Computed values

Calculations on Ga3 In2 P5 (R3m, no. 160) with GFN1-xTB (tight binding) yield a frequency of the lowest Γ-point optical mode (negative values denote imaginary frequencies) of 37.48 cm⁻¹. Calculations on O6 Pb2 Ti1 Zr1 (I4mm, no. 107) (+0.75% biaxial strain in the (001) plane) with DFT (PBEsol) yield a frequency of the lowest Γ-point optical mode (negative values denote imaginary frequencies) of -38.58 cm⁻¹, a mean electronic dielectric constant ε∞ of 6.917, a directionally averaged long-wavelength refractive index of 2.630 and an optical birefringence (extraordinary minus ordinary) of -0.047. Measurements on PbZr0.5Ti0.5O3 (alloy, P4mm) find a refractive index of 2.54 (film, ellipsometry at 633 nm). Measurements on PbZr0.5Ti0.5O3 (perovskite, P4mm) find an electronic permittivity of 5.64 (film, spectroscopic ellipsometry). Calculations on Ca2 O6 Sn1 Ti1 (P4/mmm, no. 123) with SevenNet-0 (machine-learned potential) yield a frequency of the lowest Γ-point optical mode (negative values denote imaginary frequencies) of -172.4 cm⁻¹. With DFT (PBE), we obtain for Bi2 Ga1 La1 O6 (R3, no. 146) a frequency of the lowest Γ-point optical mode (negative values denote imaginary frequencies) of 93.09 cm⁻¹. Calculations on Au1 O3 S1 (P2₁/m, no. 11) with MACE-MPA-0+D3(BJ) (machine-learned potential) yield a frequency of the lowest Γ-point optical mode (negative values denote imaginary frequencies) of -390.0 cm⁻¹. With MACE-MPA-0 (machine-learned potential), we obtain for Ag1 In1 S2 (R3̄m, no. 166) (on the lattice of AgBiS2) a frequency of the lowest Γ-point optical mode (negative values denote imaginary frequencies) of -39.30 cm⁻¹. With PET-OMat-S+D3(BJ) (machine-learned potential), we obtain for Ga2PAs (P3m1) (+1.5% shear strain between [11-20] and [1-100]) a frequency of the lowest Γ-point optical mode (negative values denote imaginary frequencies) of 56.08 cm⁻¹. With DFT (PBEsol), we obtain for 15R-ZnS a frequency of the lowest Γ-point optical mode (negative values denote imaginary frequencies) of 48.17 cm⁻¹. With PET-MAD-S 1.6 (machine-learned potential), we obtain for K2Sn2CS (P3m1) a frequency of the lowest Γ-point optical mode (negative values denote imaginary frequencies) of 33.33 cm⁻¹. With MACE-MPA-0 (machine-learned potential), we obtain for AuAlCr4S8 (F-43m) a frequency of the lowest Γ-point optical mode (negative values denote imaginary frequencies) of 59.66 cm⁻¹. Calculations on As1 In2 Sb1 (P3m1, no. 156) (at 1.5 GPa) with PET-OMAD-S (machine-learned potential) yield a frequency of the lowest Γ-point optical mode (negative values denote imaginary frequencies) of 32.12 cm⁻¹. Calculations on O2 Ti1 (P4₂/nmc, no. 137) with DFT-LDA yield a frequency of the lowest Γ-point optical mode (negative values denote imaginary frequencies) of -117.9 cm⁻¹, a mean electronic dielectric constant ε∞ of 8.228, a directionally averaged long-wavelength refractive index of 2.868 and an optical birefringence (extraordinary minus ordinary) of -0.438. Experimentally, O2 Ti1 (phase not stated) has a refractive index of 2.56. Experimentally, O2 Ti1 (rutile, P42/mnm) has an electronic permittivity of 7.37 (weighted mean over directions) and a size of the birefringence of 0.287 (at 589 nm). Calculations on W7Ta (P-4m2) with EAM (force field) yield a frequency of the lowest Γ-point optical mode (negative values denote imaginary frequencies) of 102.8 cm⁻¹. With PET-OMat-S (machine-learned potential), we obtain for thortveitite-type Mg₂As₂O₇ (-3% biaxial strain in the (010) plane) a frequency of the lowest Γ-point optical mode (negative values denote imaginary frequencies) of -103.2 cm⁻¹. Calculations on As2 In6 P1 Sb3 (Pm, no. 6) with PET-MAD-S 1.6 (machine-learned potential) yield a frequency of the lowest Γ-point optical mode (negative values denote imaginary frequencies) of 34.14 cm⁻¹. Calculations on θ-TaN (P6̄m2, no. 187) with r2SCAN meta-GGA yield a frequency of the lowest Γ-point optical mode (negative values denote imaginary frequencies) of 529.8 cm⁻¹.